First-principles data

ordered CdSe0.5Te0.5 (P3m1) was studied in HSE06@PBE, where its computed direct gap Eg,dir equals 0.877 eV.
LiNbO3-type ZnGeO3 (R3c) (at 4.5 GPa) was studied in TPSSh, where its computed direct gap Eg,dir equals 3.179 eV.
YSeF (yttrium selenide fluoride) (C2/m) was studied in HSE06+D3(BJ), where its computed direct gap Eg,dir equals 3.350 eV and its harmonic average of the effective mass of holes over crystal directions equals 0.793 m_e.
Cs2HgSe2 (C2/m) (+2.4% biaxial strain in the (001) plane, other dimensions held) was studied in HSEsol, where its computed direct gap Eg,dir equals 2.484 eV. In experiments on Cs2HgSe2 (Pbam), the optical gap is 3.0 eV (at an unstated temperature, by diffuse reflectance, on a powder).